Calculated properties

Compound, Symmetry, Case, Method, Remark, Calculated VBM–CBM gap [eV], experimental value
AlBN2, "P3m1, No. 156", -, GGA-PBEsol, -, 4.02, -
Cu2ZnGeTe4, I-42m, -, SG4, -, 0.00, -
Ga2Te5 (digallium pentatelluride), "Cmc21, No. 36", -, HSE06+D3(BJ), -, 1.26, "Ga2Te5 (I4/m): smallest direct gap 1.36 eV (film, optical absorption corrected for scattering)"
ordered Mg0.4Zn0.6S0.2Te0.8, "R3m, No. 160", -, PBEsol+U, -, 1.33, -
ZnAlBO4, I-4, "+1.6% biaxial strain in the (001) plane, other dimensions held", HSE, -, 5.77, -
TiVMoCo, "Imm2, No. 44", -, HSEsol, -, 0.00, -
SnPb4Se2Te3, "R3m, No. 160", -, HSE, -, 0.69, -
Tl3In5S4, "P3m1, No. 156", -, MS2, -, 0.00, -
In3GaAl2P6, P3m1, -, SCAN0, -, 2.60, -
ordered Ba0.25Sr0.75ZnO2, "Pm, No. 6", -, HSE, -, 3.81, -
ordered Mg0.5Zn0.5Te, "P-4m2, No. 115", "(100) biaxial strain, ε_∥ = +1.5%, ε_⊥ = 0", DD-RSH-CAM, -, 2.58, -
Cs2AgRhF6, "Fm-3m, No. 225", -, r²SCAN, -, 1.94, -
AuIn2, "P4/mmm, No. 123", -, optB88-vdW, -, 0.00, "AuIn2 (Fm-3m): band gap 0 eV (a metal, no gap)"
ordered Cs0.5Rb1.5NaP, "P3m1, No. 156", -, HSE, -, 0.85, -
Au2CuSn, Pm, -, HLE17, -, 0.00, -
Y2BiSbS6, "Pm, No. 6", -, DD-r2SCANH, -, 1.58, -
Cd3S2Se, "Immm, No. 71", -, HSE, doubtful, 0.84, -
KSbO2, "C2/c, No. 15", -, PBEsol+D3(BJ), -, 1.88, -
BaCaCuGa, "R3m, No. 160", -, SOGGA11, -, 0.00, -
BaB2PbO6, "R-3, No. 148", +2% (10-10) biaxial strain, DD-r2SCANH, -, 4.66, -
MgCdO2, I-42d, -, r2SCAN50, -, 5.74, -
β-hafnium molybdate, -, -1% (001) biaxial strain, HSE, -, 4.48, -
TiRuAl2, "F-43m, No. 216", "(001) biaxial strain, ε_∥ = +2.4%, ε_⊥ = 0", MS2, -, 0.37, -
HfMoSn2S8, "C2/m, No. 12", at 2 GPa, HSE, -, 0.00, -
ScMnCo4, "F-43m, No. 216", -, HSE12s, -, 0.00, -
Sb4Al4P3As5, Cm, -, r²SCAN, -, 0.16, -
Mg2CdZnO4, P-4m2, -0.5% uniaxial strain along [001], M06-SX, -, 3.19, -
MgCd5S2Te4, "P3m1, No. 156", -, HSE, -, 1.07, -
Ga3AlP2Sb2, Cmm2, +3% uniaxial strain along [001], B3LYP, -, 1.03, -
ordered Ba0.2Sr0.4Ca0.4Te, "C2/m, No. 12", -, B1WC, -, 2.23, -
MgGa2Se4 (magnesium gallium selenide), "Cmcm, No. 63", -, rVV10, -, 0.00, "MgGa2Se4 (defect chalcopyrite-like, tetragonal, I-4): band gap 2.96 eV (powder, 300 K, UV-Vis-NIR diffuse reflectance)"
Sc2NbZn, P4/mmm, -, HSE, -, 0.00, -